crystal, symmetry, case, experiment, theory, result
PdIn6Sn2, C2, -, -, r2SCAN+rVV10, incompressibility 47 GPa
SrMn₂P₂, "P3̄m1, trigonal", -, -, r2SCAN meta-GGA, formation enthalpy -1.0 eV/atom
ZrO2, P42/nmc, -, -, G0W0@r2SCAN (with r2SCAN's spin-orbit coupling added), "computed min. direct gap (G0W0, incl. SOC) 6.15 eV; computed G0W0+SOC direct–fundamental gap difference 0.08 eV"
Na₂UTeO₇, "Ama2, orthorhombic", "temperature: 900, carriers: electrons, doping: 19", -, "AMSET, without screening, in r2SCAN with spin-orbit coupling", "AMSET electron drift mobility at T = 900 K 0.0 cm² V⁻¹ s⁻¹; AMSET-predicted Seebeck coefficient α at 900 K for 10¹⁹ cm⁻³ electron doping -646 uV/K; (S²σ)_max (n-type, T = 900 K, AMSET) 0.0 μW/(cm K²)"
Bi₂GeTe₄, "R3̄m, rhombohedral", -, -, "AMSET without the carriers' screening of phonons (r2SCAN's bands fitted to HSE06's, with spin-orbit coupling)", "p-type Seebeck coefficient S (10¹⁹ cm⁻³, 600 K, AMSET) 199 uV/K; polar optical phonon scattering rate of holes in the pure crystal at 600 K 91.7 per ps; relative contribution of polar optical phonons to hole scattering in the pure crystal at 600 K 86 %; electrical conductivity σ computed with AMSET for 10¹⁹ cm⁻³ hole doping at 600 K 187 S/cm"
ZrGe, "P2₁3, cubic", -, -, r2SCAN meta-GGA, ρ 6.92 g/cc; energy relative to the most stable decomposition products 319 meV per atom; energy of cohesion 5.34 eV/atom; density of states at the Fermi level 0.76 per eV per atom
orthorhombic PbCrO₄, -, -, "PbCrO4 (monazite, monoclinic P21/n, P21/c): band gap 2.3 eV (optical absorption)", HSE06 hybrid DFT, computed direct band gap 2.96 eV
TaBr₄Cl, "P1̄, triclinic", -, -, HSE06 hybrid DFT, mean atomic volume 40 Å³ per atom
SrZn₇O₈, "P3m1, trigonal", -, -, "Meep, on r2SCAN with the gap of HSE06", zone efficiency of a planar lens at 532 nm 29.1 %
BiMg₂MnO₆, "P1, triclinic", "temperature: 300, mass of: Bi, mass: 121.8", -, "Boltzmann equation in r2SCAN+U, with Bi's mass set to 121.8", "average frequency-normalised phonon broadening at room temperature from Boltzmann transport in r2SCAN+U with a modified mass for one element 1.40 %; fraction of κL due to wave-like tunneling at room temperature from the r2SCAN+U Boltzmann transport equation with one element's atomic mass altered 3.00 %; relative contribution of four-phonon processes to the scattering of heat-carrying modes at room temperature, from the r²SCAN+U Boltzmann transport equation with the atomic mass of one element modified 4.0 %; phonon mean free path at 50% cumulative lattice thermal conductivity at room temperature (BTE, r2SCAN+U, one element's mass changed) 55.4 nm"
La₂Te, "I4/mmm, tetragonal", -, -, linear response in r2SCAN, electron-phonon mass enhancement parameter λ at the r2SCAN level 0.69
Ti₂VPd, "Fm3̄m, cubic", -, -, "r2SCAN, from the Fermi surface", mean intraband plasma frequency 3.32 eV
Na2SO3, P-3, -, density 2.63 g/cm³ (printed as specific gravity), r2SCAN+U+rVV10, ρ 2.74 g/cc; energy relative to the most stable decomposition products 64 meV per atom
Nb₃Ga₂, "P4/mbm, tetragonal", -, -, anisotropic Eliashberg theory in r2SCAN, "anisotropic Migdal–Eliashberg critical temperature Tc (r²SCAN, SOC-corrected where applicable) 0.0 K"
Y₃InO₆, "Ia3̄, cubic", -, -, r2SCAN0, high-frequency dielectric constant ε∞ 3.50; wavenumber of the lowest optical phonon at the Γ point 109 cm⁻¹; ω_max(Γ) with LO–TO splitting 636 cm⁻¹
K₃Se₂S, "P6̄2m, hexagonal", -, -, "AMSET without the carriers' screening of phonons (r2SCAN's bands fitted to HSE06's, with spin-orbit coupling)", "AMSET electron drift mobility at T = 600 K 8 cm² V⁻¹ s⁻¹; (S²σ)_max (n-type, T = 600 K, AMSET) 5.9 μW/(cm K²); AMSET-predicted Seebeck coefficient α at 600 K for 10¹⁹ cm⁻³ electron doping -393 uV/K; peak dimensionless figure of merit for electron carriers at 600 K with an assumed phonon thermal conductivity κph 0.25; μe (AMSET, 600 K, second-best axis) 1 cm² V⁻¹ s⁻¹; electron POP scattering rate at 600 K (undoped crystal) 526.6 per ps"